compound  symmetry  system  functional  remark  volume [Å³ per atom]  lab value
CrTa intermetallic  #65  -  r2SCAN  -  15  -
NaCl-type tin antimonide  -  +1% (001) biaxial strain  PET-OMAD-S (machine-learned potential)  -  29  unstrained SnSb (Fm-3m): volume = 28.79 Å³/atom (diffraction)
Al6WO12  R-3  -  PET-OMat-S+D3(BJ) (machine-learned potential)  -  9  -
MoW  P3m1  -  PET-OMAD-S (machine-learned potential)  -  16  -
Pt2Rh intermetallic  #164  -  PBE  -  15  -
ordered Si0.5Sn0.5  #8  +0.75% [010] uniaxial strain  r2SCAN  -  27  -
AlCu  P-6m2  +1.6% biaxial strain in the (0001) plane  EAM (force field)  doubtful: it relaxed to a cell whose proportions differ from the given one's by over 8%  15  unstrained AlCu (C2/m): volume = 14.03 Å³/atom (diffraction)
palladium nickel silicide (PdNiSi)  #189  -  PBEsol  -  12  -
wurtzite BeTe  P63mc  +1.5% uniaxial strain along [11-20]  LDA  -  22  -
ordered CdS0.6Se0.4  #160  -  Stillinger-Weber (force field)  -  26  -
calcite-type AlBO3  R-3c  -  CHGNet 0.3.0 (machine-learned potential)  -  8  volume = 7.91 Å³/atom (diffraction)
ordered Ga0.5Al0.5As  #156  -  PBEsol  -  23  -
ordered Sc0.5In0.5N  #156  +0.75% (0001) biaxial strain  PBE  -  16  -
TiCu  P-6m2  -0.8% biaxial strain in the (0001) plane  PBEsol  -  14  unstrained TiCu (P4/mmm): volume = 14.08 Å³/atom (diffraction)
TlKAs2F12  #2  -  PBEsol  -  15  -
HfWS4  Cmmm  at 1 GPa  MACE-MPA-0 (machine-learned potential)  -  20  -
Co5Cu intermetallic  #187  +1.5% (0001) biaxial strain  MEAM (force field)  -  11  -
CoPdNi2Si2Ge2  #6  -  PBEsol  -  13  -
indium copper oxide (InCuO)  #67  -  PBE  doubtful: it relaxed to a cell whose proportions differ from the given one's by over 8%  19  -
copper zirconium tungsten oxide (CuZrWO6)  #102  -  PBEsol  -  12  -
CoAl2  Cmcm  -  PBEsol  -  13  -
iridium palladium germanide (IrPdGe)  #129  -  PBEsol  -  15  -
6H-zinc(II) sulfide  -  -4.5% (0001) biaxial strain  Stillinger-Weber (force field)  -  19  unstrained ZnS (4-layer polytype, P63mc): volume = 19.81 Å³/atom (diffraction)
ordered K0.5Li0.5TaO3  #65  -  MACE-MPA-0+D3(BJ) (machine-learned potential)  -  12  -
In2GaTe2Se  #71  at a pressure of 2 GPa  LDA  -  25  -
palladium monosilicide  #140  -  PBEsol  -  19  PdSi (Pnma): volume = 14.65 Å³/atom (diffraction)
thallium hexachlorostannate  #225  -  r2SCAN  -  28  volume = 27.53 Å³/atom (diffraction)
cubic terbium dihydride  -  -2.25% (111) biaxial strain  CHGNet 0.3.0 (machine-learned potential)  not the ground state  12  unstrained TbH2 (Fm-3m): volume = 12.03 Å³/atom (diffraction)
vanadium tantalum niobium carbide (VTaNbC3)  #12  C2/m chemical order, 67% hetero-pairs  r2SCAN  -  10  -
TaMo7 intermetallic  #12  at a pressure of 16 GPa  PBE  -  15  -
barium strontium copper oxide (BaSrCuO3)  #44  -  SevenNet-0+D3(BJ) (machine-learned potential)  -  16  -
Mn5Si3-type Y5Si3  -  -1.5% [0001] uniaxial strain  r2SCAN  -  24  -